First-principles data

* NaSnSbTe3 (space group P3m1): hybrid DFT (HSE06) theoretical min. direct gap 0.75 eV, theoretical band gap in the presence of spin-orbit coupling 0.47 eV, theoretical direct gap E_g,dir with spin-orbit coupling included 0.48 eV
* monoclinic Mg2O15Ti7 (space group No. 11): hybrid DFT (HSE06) theoretical min. direct gap 0.19 eV
* monoclinic C3H15Cl3MnNO3P (space group No. 4): r²SCAN+rVV10 theoretical min. direct gap 3.83 eV
* Na3Cr2PaS6 (space group C2/m): hybrid DFT (HSE06) theoretical min. direct gap 0.87 eV
* C15H12Br2O (space group Cc): hybrid DFT (HSE06) theoretical min. direct gap 3.88 eV, theoretical band gap in the presence of spin-orbit coupling 3.85 eV
* monoclinic C8H5FeNO2S (space group No. 11): hybrid DFT (HSE06) theoretical min. direct gap 4.08 eV, theoretical band gap in the presence of spin-orbit coupling 4.08 eV
* monoclinic CaGaMnO5Sr (space group No. 5): hybrid DFT (HSE06) theoretical min. direct gap 2.99 eV
* orthorhombic Mn2O6Pu (space group No. 58): hybrid DFT (HSE06) theoretical min. direct gap 1.27 eV
* monoclinic AcKS4Si (space group No. 11): hybrid DFT (HSE06) theoretical min. direct gap 3.86 eV, theoretical band gap in the presence of spin-orbit coupling 3.84 eV, theoretical direct gap E_g,dir with spin-orbit coupling included 3.86 eV
* monoclinic CoO5Tc (space group No. 15): hybrid DFT (HSE06) theoretical min. direct gap 2.59 eV
* cubic Cl8PbSn3 (space group No. 221): r²SCAN+rVV10 theoretical min. direct gap 3.38 eV, theoretical band gap in the presence of spin-orbit coupling 2.66 eV
* triclinic Al2MnS3Se (space group No. 1): hybrid DFT (HSE06) theoretical min. direct gap 3.76 eV
* monoclinic BiP2RbS6 (space group No. 4): r²SCAN+rVV10 theoretical min. direct gap 2.63 eV, theoretical band gap in the presence of spin-orbit coupling 1.90 eV
* RbMgUTe3 (space group P21/m): hybrid DFT (HSE06) theoretical min. direct gap 0.91 eV
* monoclinic B4Co3O12Pa (space group No. 5): hybrid DFT (HSE06) theoretical min. direct gap 2.01 eV, theoretical band gap in the presence of spin-orbit coupling 1.99 eV
* CsNpF8 (space group P4/nmm): hybrid DFT (HSE06) theoretical min. direct gap 3.44 eV, theoretical band gap in the presence of spin-orbit coupling 2.66 eV, theoretical direct gap E_g,dir with spin-orbit coupling included 2.70 eV
* monoclinic CaGa6Te10 (space group No. 5): hybrid DFT (HSE06) theoretical min. direct gap 1.85 eV, theoretical band gap in the presence of spin-orbit coupling 1.42 eV, theoretical direct gap E_g,dir with spin-orbit coupling included 1.65 eV
* ZnVO3 (space group Pnma): hybrid DFT (HSE06) theoretical min. direct gap 2.11 eV
* monoclinic InKSe2 (space group No. 15): hybrid DFT (HSE06) theoretical min. direct gap 2.53 eV, theoretical band gap in the presence of spin-orbit coupling 2.44 eV [measured: InKSe2 (C2/c): optical gap = 2.71 eV (at an unstated temperature, from a Tauc plot of absorption, on a film)]
* monoclinic BaF8Sr2 (space group No. 8): hybrid DFT (HSE06) theoretical min. direct gap 3.11 eV
* orthorhombic BiCdO5V (space group No. 33): hybrid DFT (HSE06) theoretical min. direct gap 3.93 eV, theoretical band gap in the presence of spin-orbit coupling 3.73 eV, theoretical direct gap E_g,dir with spin-orbit coupling included 3.73 eV
* NaMgUCl6 (space group P-31c): hybrid DFT (HSE06) theoretical min. direct gap 3.27 eV
* orthorhombic CuF6FrIn (space group No. 74): hybrid DFT (HSE06) theoretical min. direct gap 4.52 eV, theoretical band gap in the presence of spin-orbit coupling 4.44 eV
* trigonal Al2Mg2S3Te2 (space group No. 164): r²SCAN+rVV10 theoretical min. direct gap 3.19 eV, theoretical band gap in the presence of spin-orbit coupling 2.35 eV
* cubic Cs2I6NaYb (space group No. 225): hybrid DFT (HSE06) theoretical min. direct gap 1.46 eV
* triclinic C21H24O8S2 (space group No. 1): hybrid DFT (HSE06) theoretical min. direct gap 4.81 eV, theoretical band gap in the presence of spin-orbit coupling 4.78 eV
* LaSeF (space group Pnma): hybrid DFT (HSE06) theoretical min. direct gap 4.09 eV, theoretical band gap in the presence of spin-orbit coupling 3.96 eV [measured: LaSeF (P4/nmm): band gap = 2.3 eV (powder, diffuse reflectance), band gap = 2.2 eV]
* monoclinic As2Be2CsRb (space group No. 8): hybrid DFT (HSE06) theoretical min. direct gap 2.24 eV, theoretical band gap in the presence of spin-orbit coupling 2.22 eV
* ZnAl2S4 (space group I-42m): hybrid DFT (HSE06) theoretical min. direct gap 4.06 eV, theoretical band gap in the presence of spin-orbit coupling 4.04 eV [measured: ZnAl2S4 (spinel, Fd-3m): band gap = 3.42 eV]
* trigonal F6KNiPb (space group No. 149): hybrid DFT (HSE06) theoretical min. direct gap 1.57 eV, theoretical band gap in the presence of spin-orbit coupling 1.17 eV
* MgIn2TiO6 (space group R3): hybrid DFT (HSE06) theoretical min. direct gap 4.36 eV, theoretical band gap in the presence of spin-orbit coupling 4.34 eV
* triclinic C16H28CuN2O10S4 (space group No. 2): hybrid DFT (HSE06) theoretical min. direct gap 1.62 eV